Computed values

In experiments on NiO (Fm-3m), the highest magnon energy is 117 meV (roughly, at 78 K, by inelastic neutron scattering, on a crystal with four domains) and the Curie-Weiss temperature is -1300 K (NaCl type). Calculations on NiO (space group Fm-3m) with r2SCAN linear response yield a magnon bandwidth from linear-response theory of 183 meV, a Weiss constant θ from linear-response Jij of -499 K and a magnon velocity from linear response of 61.8 km s⁻¹. With DFT-PBE, we obtain for Hg2B6O11 (space group P1) a volume per atom of 36.6 A^3/atom. With DFT (r2SCAN), we obtain for BaCo2Si2 (space group I4/mmm) a shear modulus of 53 GPa and a tensile modulus of 130 GPa. With DFT (r2SCAN), we obtain for MgWNi6 (space group P4/mmm) a volume per atom of 11.6 A^3/atom. Calculations on Mg2MoO4 (space group Cmmm) with r2SCAN+U yield a total magnetic moment per atom of 0.00 μB/atom. With DFT-PBE, we obtain for La3MnBi5 (space group P63/mcm) a ρ of 9.24 g cm⁻³, a decomposition energy (negative if stable) of 88 meV atom⁻¹, a cohesive energy per atom of 3.89 eV per atom and a density of states at the Fermi level of 0.50 per eV per atom. With r2SCAN+U, we obtain for Cs2FeBr6 (space group Fm-3m) (remark: the magnetic order is undecided) a total magnetic moment per atom of 0.45 μB/atom. With HSEsol, we obtain for CuAl2PN4 (space group P-42m) a calculated band gap Eg of 3.09 eV. Calculations on TiTaCo4Al2 (space group P4/mmm) with DFT (r2SCAN) yield an enthalpy of formation of -0.55 eV per atom. With DFT (r2SCAN), we obtain for Mn2OCl2 (space group P-3m1) a total magnetic moment per atom of 0.00 μB/atom. With r2SCAN+U, we obtain for RbMoO2 (space group R-3m) a volume per atom of 14.8 A^3/atom. With r2SCAN+rVV10, we obtain for Ca2SbSeI5 (space group C2/m) a ρ of 4.42 g cm⁻³, a decomposition energy (negative if stable) of 21 meV atom⁻¹ and a cohesive energy per atom of 3.24 eV per atom.